Simulation summary

compound  space group  system  method  remark  result  observed
ScAgGaSn  Pmmm  -  WC  -  average DOS within approximately ±0.2 eV of the Fermi level 0.390 states/eV per atom; mean Fermi velocity ⟨vF⟩ 7.068 10⁵ m/s  -
beta-Sn  I41/amd  +3% uniaxial strain along [110]  r²SCAN  -  average DOS within approximately ±0.2 eV of the Fermi level 0.456 states/eV per atom; mean Fermi velocity ⟨vF⟩ 13.27 10⁵ m/s; ħω_p (directional average) 9.027 eV; ρ × λ (directional average) 8.735 10⁻¹⁶ Ω m²; energy difference ΔE with respect to the unstrained lattice 4.585 meV per atom; σ (uniaxial, tension positive) 1.778 GPa  -
Mo2TiSi3  Amm2  +1.5% uniaxial strain along [010], other dimensions held  rev-vdW-DF2  -  average DOS within approximately ±0.2 eV of the Fermi level 0.173 states/eV per atom; energy difference ΔE with respect to the unstrained lattice 3.380 meV per atom; σ (uniaxial, tension positive) 4.995 GPa  -
Ta-Al compound Ta3Al5  Fmm2  -  AM05  -  average DOS within approximately ±0.2 eV of the Fermi level 0.624 states/eV per atom  -
Sc-Ag-Sn compound ScAgSn2  P4/mmm  -  r²SCAN+rVV10  -  average DOS within approximately ±0.2 eV of the Fermi level 0.454 states/eV per atom  -
Fe-Ag compound Fe4Ag5  I4/mmm  -  r²SCAN+rVV10  -  average DOS within approximately ±0.2 eV of the Fermi level 0.452 states/eV per atom; electron spin polarization in an energy window around EF -41.21 %; maximum local spin moment 2.941 μ_B  -
Hf2CrN  Immm  -  PBEsol+SOC  -  average DOS within approximately ±0.2 eV of the Fermi level 0.763 states/eV per atom; maximum local spin moment 0.330 μ_B; maximum absolute m_orb over all atomic sites 0.011 μ_B  -
BaMnAs  P4/nmm  -  HSE06+D3(BJ)  doubtful: it relaxed to a cell whose proportions differ from the given one's by over 8%  average DOS within approximately ±0.2 eV of the Fermi level 0.145 states/eV per atom; electron spin polarization in an energy window around EF -83.37 %; maximum local spin moment 4.350 μ_B  -
Ba-Pd-Zn compound BaPdZn2  R-3m  (0001) biaxial strain, ε∥ = +3.6%, ε⊥ = 0  HSE12s+SOC  -  average DOS within approximately ±0.2 eV of the Fermi level 0.525 states/eV per atom; mean Fermi velocity ⟨vF⟩ 5.885 10⁵ m/s; energy difference ΔE with respect to the unstrained lattice 25.50 meV per atom; avg. in-plane stress (+ = tension) 4.271 GPa  -
A15 V3Rh  -  -  PBEsol  doubtful: the average over energy may be far from the value at the Fermi level itself, and can even change the other way  average DOS within approximately ±0.2 eV of the Fermi level 0.770 states/eV per atom  -
iron monoaluminide  Imma  +1% biaxial strain parallel to (001)  MS-PBEl  doubtful: it relaxed to a cell whose proportions differ from the given one's by over 8%  average DOS within approximately ±0.2 eV of the Fermi level 0.545 states/eV per atom; mean Fermi velocity ⟨vF⟩ 4.022 10⁵ m/s; electron spin polarization in an energy window around EF -32.31 %; maximum local spin moment 2.133 μ_B; energy difference ΔE with respect to the unstrained lattice 2.466 meV per atom; avg. in-plane stress (+ = tension) 3.192 GPa  unstrained FeAl (Pm-3m): ordered moment = 0 μB (for Fe)
Ti3Ir2In3  P-62m  -  mBEEF  -  average DOS within approximately ±0.2 eV of the Fermi level 0.343 states/eV per atom  -
GaAlNAs  R3m  shear strain of +3.6% between the [0001] and [11-20] directions  LDA  -  average DOS within approximately ±0.2 eV of the Fermi level 0.154 states/eV per atom; mean Fermi velocity ⟨vF⟩ 5.128 10⁵ m/s; energy difference ΔE with respect to the unstrained lattice 2.409 meV per atom; shear component of the stress tensor 1.364 GPa  -
molybdenum diarsenide  C2/m  -0.8% biaxial strain parallel to (001)  LDA  -  average DOS within approximately ±0.2 eV of the Fermi level 0.348 states/eV per atom  -
Sc-Pt-Zn compound Sc3Pt2Zn  P4/mmm  -  LDA+SOC  doubtful  average DOS within approximately ±0.2 eV of the Fermi level 0.566 states/eV per atom  -
MgRhCuGa  F-43m  on the lattice of MgRhPdGa  HSE06  -  average DOS within approximately ±0.2 eV of the Fermi level 0.358 states/eV per atom; mean Fermi velocity ⟨vF⟩ 9.080 10⁵ m/s  -
Ta-V compound Ta5V  Cmmm  +2.25% biaxial strain parallel to (010)  WC  -  average DOS within approximately ±0.2 eV of the Fermi level 1.521 states/eV per atom  -
indium manganese vanadium bromide (InMnVBr6)  P312  -  optB86b-vdW  -  average DOS within approximately ±0.2 eV of the Fermi level 0.581 states/eV per atom; electron spin polarization in an energy window around EF 97.48 %; maximum local spin moment 4.306 μ_B  -
InGaB2P3Sb  Cm  -  r²SCAN  -  average DOS within approximately ±0.2 eV of the Fermi level 0.102 states/eV per atom  -
CaCo2SiPb  I4mm  -  WC  -  average DOS within approximately ±0.2 eV of the Fermi level 0.430 states/eV per atom  -
Ta-Nb-Mn-Fe compound Ta4Nb4MnFe  Cmmm  -  r²SCAN  -  average DOS within approximately ±0.2 eV of the Fermi level 0.682 states/eV per atom  -
Ca-Ta-Ir-Al compound CaTaIr2Al  I-4m2  -  HSE12s  -  average DOS within approximately ±0.2 eV of the Fermi level 0.486 states/eV per atom; Voigt–Reuss–Hill shear modulus 43.13 GPa; aggregate Young's modulus Y (VRH) 118.0 GPa; stiffness matrix element C11 190.9 GPa; stiffness matrix element C12 123.4 GPa; stiffness matrix element C13 118.9 GPa  -
Lu-Ir compound LuIr  P63/mmc  -2.4% [0001] uniaxial strain  AM05  -  average DOS within approximately ±0.2 eV of the Fermi level 0.947 states/eV per atom; mean Fermi velocity ⟨vF⟩ 4.159 10⁵ m/s; σ (uniaxial, tension positive) -3.165 GPa  -
zirconium gold chloride (ZrAuCl6)  P-1  -3% biaxial strain parallel to (010)  vdW-DF3-opt2  -  average DOS within approximately ±0.2 eV of the Fermi level 0.575 states/eV per atom; energy difference ΔE with respect to the unstrained lattice 10.53 meV per atom; avg. in-plane stress (+ = tension) -2.324 GPa  -